- AlCuNiTi (#216): DFT (PBE) mean atomic volume 13.2 Å³ per atom
- Fe2CuLiS4 (#2): r2SCAN meta-GGA mean atomic volume 18.4 Å³ per atom
- CaAgO2 (#12): r2SCAN meta-GGA mean atomic volume 13.7 Å³ per atom
- Al2Ba3Ge3 (#43): r2SCAN meta-GGA mean atomic volume 32.2 Å³ per atom
- OsReB6 (#44): DFT (PBE) mean atomic volume 8.4 Å³ per atom
- SnNi2Ti2 (#136): r2SCAN meta-GGA mean atomic volume 14.7 Å³ per atom
- OsNiSi (#216): r2SCAN meta-GGA mean atomic volume 13.5 Å³ per atom
- KB2H7 (#44): DFT (PBE) mean atomic volume 12.4 Å³ per atom
- Fe6Li3Ge4 (#191): r2SCAN meta-GGA mean atomic volume 14.0 Å³ per atom
- SnCsI3 (#63): r2SCAN meta-GGA mean atomic volume 45.5 Å³ per atom; vs measured: SnCsI3 (Pnma): volume = 43.59 Å³/atom (300 K, diffraction)
- MnCu2BeAs (P4/nmm): r²SCAN+rVV10 mean atomic volume 12.5 Å³ per atom
- Ni2Sc3As2 (#166): r2SCAN meta-GGA mean atomic volume 18.1 Å³ per atom
- V2Cs7I7Br4 (#12): r²SCAN+U mean atomic volume 48.2 Å³ per atom
- PbSrF6 (#148): r²SCAN+rVV10 mean atomic volume 13.2 Å³ per atom; vs measured: PbSrF6 (P42/mmc): volume = 15.20 Å³/atom (diffraction)
- BeMn4V2B2 (#140): r2SCAN meta-GGA mean atomic volume 10.3 Å³ per atom
- Pd2CaO4 (#63), NM calculation: DFT (PBE) mean atomic volume 11.8 Å³ per atom
- BaMg(CO3)2 (R-3): r2SCAN meta-GGA mean atomic volume 12.2 Å³ per atom; vs measured: BaMg(CO3)2 (R32): volume = 12.21 Å³/atom (diffraction)
- Co2Li3O5 (#2): r²SCAN+U mean atomic volume 7.9 Å³ per atom
- Fe2ZnSe4 (#121): r2SCAN meta-GGA mean atomic volume 23.6 Å³ per atom
- Sr2NiRuO6 (Fm-3m): r²SCAN+U mean atomic volume 12.0 Å³ per atom
- IrBS3 (#15): r2SCAN meta-GGA mean atomic volume 15.1 Å³ per atom
- In6TeO12 (#148): r2SCAN meta-GGA mean atomic volume 12.3 Å³ per atom
- PbSe2O6 (#147): r²SCAN+rVV10 mean atomic volume 15.1 Å³ per atom
- LiCuTe (P63mc): r²SCAN+rVV10 mean atomic volume 18.5 Å³ per atom
- PbAgTlTe2 (#166): r²SCAN+rVV10 mean atomic volume 31.3 Å³ per atom
- KLaPt2S6 (C2/m): r2SCAN meta-GGA mean atomic volume 27.2 Å³ per atom
- Ti2K2Sb2O (#139): r2SCAN meta-GGA mean atomic volume 24.1 Å³ per atom
- EuAlTeO6 (P312): r2SCAN meta-GGA mean atomic volume 12.3 Å³ per atom
- Os2Sr2Ba2O9 (#150): r2SCAN meta-GGA mean atomic volume 14.5 Å³ per atom
- Cs3As (P63/m): r²SCAN+rVV10 mean atomic volume 50.8 Å³ per atom; vs measured: Cs3As (P63cm): volume = 46.77 Å³/atom (293 K, diffraction)
- Nb3Sr2KO10 (#38): r2SCAN meta-GGA mean atomic volume 14.0 Å³ per atom
- zincblende FeN (#216): DFT (PBEsol) mean atomic volume 9.1 Å³ per atom; vs measured: volume = 9.99 Å³/atom (diffraction)